Simulation summary

When SrPbO3 (orthorhombic distorted perovskite, Pnma) is measured, the density is 7.79 g/cm³. We ran DFT-r2SCAN on SrPbO3 (R-3) and found that its theoretical density is 7.15 g/cm^3, its E_compound − E_competing phases is 27 meV/atom and its cohesive energy per atom is 4.53 eV per atom. When ZrAg6Al2(109) surface (#139) is calculated with DFT-PBEsol, the workfunction is 4.49 eV. In experiments on Fe2MnGe (alloy, P63/mmc), the saturation moment per atom is 1.275 μB (10 K, SQUID magnetometry up to 5 T). We ran DFT-r2SCAN on Fe2MnGe (#11) and found that its magnetization M is 2.15 μB/atom. When Hf6TaIn3C6Bi2 (#164) is calculated with r2SCAN+rVV10, the calculated energy band gap is 0.00 eV. We ran DFT-r2SCAN on W7N9 (#193) (no spin) and found that its theoretical density is 13.91 g/cm^3, its cohesive energy per atom is 6.63 eV per atom and its total density of states (TDOS) at EF is 0.368 per eV per atom. We ran r2SCAN+rVV10 on CsBa12O12 (Fmmm) and found that its V/N is 26.1 Å³ per atom. We ran DFT-HSE06 on Ga7Ti8IrO28 (P1) and found that its calculated E_gap with SO coupling is 2.86 eV, its theoretical density is 4.56 g/cm^3 and its E_compound − E_competing phases is 108 meV/atom. When NiIr2ZnGaGe2 (#129) is calculated with DFT-r2SCAN, the incompressibility is 165 GPa.